Simulation summary

When Ca₈SnN₂ (#71) is calculated with r2SCAN+rVV10, the rigidity modulus is 23.9 GPa, the Young's modulus E is 58.1 GPa, the transverse contraction ratio is 0.21, the ρ is 2.53 g/cc, the B is 32.3 GPa and the A_U is 1.7. We ran DFT-r2SCAN on HfIr3 (Pm-3m) and found that its rigidity modulus is 168 GPa, its Young's modulus E is 425 GPa, its transverse contraction ratio is 0.26, its ρ is 20.5 g/cc, its B is 301 GPa and its A_U is 0.63. In the lab, it shows a bulk modulus of 297.9 GPa (sound velocity). When GdLuO₃ (#62) is calculated with DFT-r2SCAN, the rigidity modulus is 74.0 GPa, the Young's modulus E is 192 GPa, the transverse contraction ratio is 0.30, the ρ is 9.19 g/cc, the B is 157 GPa and the A_U is 0.22. We ran DFT-r2SCAN on Ca₄MgAu₅ (#123) and found that its rigidity modulus is 22.2 GPa, its Young's modulus E is 59.2 GPa, its transverse contraction ratio is 0.34, its ρ is 8.72 g/cc, its B is 60.5 GPa and its A_U is 0.15. When CaLaPdPt (#38) is calculated with DFT-r2SCAN, the rigidity modulus is 25.8 GPa, the Young's modulus E is 69.1 GPa, the transverse contraction ratio is 0.34, the ρ is 8.26 g/cc, the B is 69.4 GPa and the A_U is 0.48. We ran DFT-r2SCAN on Ca₃CuIn₃Ge₂ (#189) and found that its rigidity modulus is 40.8 GPa, its Young's modulus E is 98.7 GPa, its transverse contraction ratio is 0.21, its ρ is 5.43 g/cc, its B is 56.7 GPa and its A_U is 0.06. When Ca2CoRh4B4 (Fmmm) is calculated with DFT-r2SCAN, the rigidity modulus is 96.0 GPa, the Young's modulus E is 242 GPa, the transverse contraction ratio is 0.26, the ρ is 6.93 g/cc, the B is 165 GPa and the A_U is 0.32. When AgCrGeS₃ (#63) is calculated with DFT-r2SCAN, the rigidity modulus is 26.5 GPa, the Young's modulus E is 68.7 GPa, the transverse contraction ratio is 0.30, the ρ is 4.66 g/cc, the B is 51.1 GPa and the A_U is 1.5. We ran DFT-r2SCAN on Sr₂Rh₅Ge₄ (#69) and found that its rigidity modulus is 53.9 GPa, its Young's modulus E is 140 GPa, its transverse contraction ratio is 0.30, its ρ is 7.83 g/cc, its B is 111 GPa and its A_U is 0.41. When Ca₂Ni₁₂P₇ (#174) is calculated with DFT-r2SCAN, the rigidity modulus is 66.9 GPa, the Young's modulus E is 177 GPa, the transverse contraction ratio is 0.32, the ρ is 6.48 g/cc, the B is 168 GPa and the A_U is 0.11. We ran r2SCAN+rVV10 on NiPdTaTe₃ (#11) and found that its rigidity modulus is 17.7 GPa, its Young's modulus E is 45.6 GPa, its transverse contraction ratio is 0.29, its ρ is 8.47 g/cc, its B is 29.5 GPa and its A_U is 3.2. When BaCa₂Au₃ (#65) is calculated with DFT-r2SCAN, the rigidity modulus is 18.7 GPa, the Young's modulus E is 49.6 GPa, the transverse contraction ratio is 0.32, the ρ is 8.56 g/cc, the B is 46.6 GPa and the A_U is 0.02. We ran DFT-r2SCAN on Mg₃ZrCu₄ (#166) and found that its rigidity modulus is 40.8 GPa, its Young's modulus E is 106 GPa, its transverse contraction ratio is 0.30, its ρ is 5.51 g/cc, its B is 87.7 GPa and its A_U is 1.8. We ran DFT-r2SCAN on Pt₂Cu₂Au₃ (#2) and found that its rigidity modulus is 34.0 GPa, its Young's modulus E is 96.1 GPa, its transverse contraction ratio is 0.41, its ρ is 17.2 g/cc, its B is 180 GPa and its A_U is 1.2. When LaHf₂Co₂ (#139) is calculated with DFT-r2SCAN, the rigidity modulus is 30.4 GPa, the Young's modulus E is 83.5 GPa, the transverse contraction ratio is 0.37, the ρ is 10.3 g/cc, the B is 109 GPa and the A_U is 1.0. When Cs₂Bi₂MnS₅ (#62) is calculated with r2SCAN+rVV10, the rigidity modulus is 17.7 GPa, the Young's modulus E is 45.2 GPa, the transverse contraction ratio is 0.27, the ρ is 5.01 g/cc, the B is 33.1 GPa and the A_U is 0.18. We ran DFT-r2SCAN on TbCuS2 (P21/c) and found that its rigidity modulus is 45.9 GPa, its Young's modulus E is 117 GPa, its transverse contraction ratio is 0.28, its ρ is 6.38 g/cc, its B is 87.3 GPa and its A_U is 0.29. We ran DFT-r2SCAN on cubic Sc₂O₃ (#206) and found that its rigidity modulus is 86.8 GPa, its Young's modulus E is 225 GPa, its transverse contraction ratio is 0.29, its ρ is 3.85 g/cc, its B is 182 GPa and its A_U is 0.03. In experiments on it, the shear modulus is 90.52 GPa (sonic resonance), the Young's modulus is 225 GPa (ceramic), the Poisson's ratio is 0.288 (polycrystal, 99.8% dense, ultrasonic pulse-echo), the density is 3.85 g/cm³ (cubic) and the bulk modulus is 189 GPa (powder, equation of state). When Sr3ScCrO6 (R-3c) is calculated with r2SCAN+U, the rigidity modulus is 74.3 GPa, the Young's modulus E is 185 GPa, the transverse contraction ratio is 0.25, the ρ is 5.11 g/cc, the B is 122 GPa and the A_U is 0.35. We ran DFT-r2SCAN on Zr2Ni4GaAl (P-3m1) and found that its rigidity modulus is 67.0 GPa, its Young's modulus E is 177 GPa, its transverse contraction ratio is 0.32, its ρ is 7.40 g/cc, its B is 163 GPa and its A_U is 0.07. We ran r2SCAN+U on FeInCr₂O₈ (#12) and found that its rigidity modulus is 46.5 GPa, its Young's modulus E is 119 GPa, its transverse contraction ratio is 0.28, its ρ is 4.39 g/cc, its B is 81.1 GPa and its A_U is 0.46. When Co4Pt3 (I4/mmm) is calculated with DFT-r2SCAN, the rigidity modulus is 87.8 GPa, the Young's modulus E is 234 GPa, the transverse contraction ratio is 0.33, the ρ is 15.1 g/cc, the B is 226 GPa and the A_U is 2.0. We ran DFT-r2SCAN on NaW₂O₅(AsO₄) (#19) and found that its rigidity modulus is 36.0 GPa, its Young's modulus E is 86.9 GPa, its transverse contraction ratio is 0.21, its ρ is 5.71 g/cc, its B is 48.4 GPa and its A_U is 2.1. When RhPd₂Zn₃ (#123) is calculated with DFT-r2SCAN, the rigidity modulus is 59.9 GPa, the Young's modulus E is 161 GPa, the transverse contraction ratio is 0.34, the ρ is 10.4 g/cc, the B is 172 GPa and the A_U is 2.1.